| Compound | Symmetry | System | Functional | Remark | Result | experiment |
|---|---|---|---|---|---|---|
| diphosphorus triselenide | P21/c | - | revPBE+D3(BJ) | doubtful: it includes the strain energy of another functional's geometry | formation energy 0.14 eV per atom | - |
| BWO | Aea2 | +0.8% strain applied along the [001] axis | HSE06@PBE | - | theoretical band gap 3.45 eV | - |
| TaSTe | P-6m2 | - | r²SCAN | - | density of states within about 0.2 eV of the Fermi level 1.101 states/eV per atom | - |
| NbP | I41md | - | RPBE | - | lowest optical phonon at the zone centre (negative if imaginary) 176.9 cm⁻¹ | - |
| ordered WSe1.5S0.5 | Cm | -3% (100) biaxial strain | PBE+D3(BJ) | - | hole mass (harmonic mean over directions) 1.006 m_e; energy relative to the unstrained cell 28.59 meV/atom; mean in-plane stress, positive in tension -8.226 GPa | - |
| YTaFe4 | P-6m2 | non-spin-polarized | DFT-LDA | - | density of states within about 0.4 eV of the Fermi level 1.604 states/eV per atom | - |
| ordered Sn0.25Ge0.75S0.25Se0.75 | Pmm2 | +1.5% strain applied along the [001] axis | GGA-PBEsol | - | theoretical band gap 0.00 eV | - |
| ordered Cd0.5Zn0.5Se0.5Te0.5 | Pmm2 | - | PBE+D3(BJ) | - | formation energy -0.53 eV per atom | - |
| Ni4MnCu3 | I4/mmm | - | GGA-PBEsol | doubtful: it includes the strain energy of another functional's geometry | formation energy 0.03 eV per atom | - |
| SeS2 | C2 | C2 order with 67% unlike pairs | PET-OMAD-S+D3(BJ) (machine-learned potential) | doubtful: it relaxed to a cell whose proportions differ from the given one's by over 8% | volume 20.7 Å³ per atom | - |
| Mg6Zn2BN | P4/mmm | - | PET-OMat-S (machine-learned potential) | - | elastic constant C44 29.68 GPa | - |
| α-arsenic tritelluride | C2/m | - | rVV10 | - | lowest optical phonon at the zone centre (negative if imaginary) 38.27 cm⁻¹ | - |
| ZB gallium(III) arsenide | - | - | GGA-PBEsol | - | volume 22.7 Å³ per atom | volume = 22.59 Å³/atom (diffraction) |
| Pb4HgSnTe6 | P-3m1 | - | r2SCAN+rVV10 | - | volume 32.6 Å³ per atom | - |
| zinc-blende iron mononitride | F-43m | +0.5% (001) biaxial strain | GGA-PBE | - | volume 9.5 Å³ per atom | unstrained FeN (F-43m): volume = 9.99 Å³/atom (diffraction) |
| hexagonal CsMgCl3 | P63/mmc | +0.75% uniaxial strain along [0001] | GGA-PBE | - | mean electron effective mass 0.38 electron masses | - |